| formula | space group | system | functional | remark | result | measured |
|---|---|---|---|---|---|---|
| V2SiO5 | P-1 | - | r²SCANh | - | theoretical minimum direct energy gap 2.23 eV; density 4.22 g/cm³; E_compound − E_competing phases 15 meV atom⁻¹ | - |
| Ca₄S₃ | R-3m | - | optB86b-vdW | - | net magnetic moment μ 0.00 μ_B/atom | - |
| Y₂Ti₃O₉ | Pna2₁ | no spin | r²SCAN | - | volume per atom 11.7 Å3/atom | - |
| Mg8Mn3O11 | R-3m | - | r²SCAN+U+rVV10 | - | modulus of rigidity 113 GPa; Young's modulus (Y) 276 GPa | - |
| Ti8N5 | C2/m | - | r²SCAN | - | net magnetic moment μ 0.00 μ_B/atom | - |
| V3GaN | Cmcm | - | PBEsol | - | B0 204 GPa | - |
| PbSn₁₅S₃₂ | R-3m | - | r²SCANh | - | theoretical fundamental gap including spin–orbit effects 1.65 eV; density 4.40 g/cm³; E_compound − E_competing phases 30 meV atom⁻¹ | - |
| Cd2SiO4 | Fddd | - | the study of doping limits (r²SCAN, against HSE06's band edges) | - | n-type Fermi-level pinning position below the conduction band edge -0.88 eV | - |
| LiGe₂VO₆ | P2₁/c | - | r²SCAN+U | - | maximum on-site magnetic moment 1.50 μB; μ_0M_s 0.00 T; energy by which FM order is favored over the best competing order -9 meV per magnetic atom | ordered moment = 1.14 μB (monoclinic pyroxene, antiferromagnetic, powder, for V, neutron scattering) |
| copper zinc tin sulphide (Cu₂ZnSnS₄) | I-4 | - | HSE06 | - | theoretical energy gap 1.31 eV | - |
| Mg₃₂TiRh₃₁Si₃₂ | Cm | - | r²SCAN | the magnetic order is undecided | maximum on-site magnetic moment 0.27 μB; μ_0M_s 0.00 T; absolute value of the spin polarization at EF 2 % | - |
| zircon-type scandium orthoarsenate | I4₁/amd | - | HSE06 with spin-orbit coupling where it matters, over all directions | - | effective mass of electrons 0.56 mₑ | - |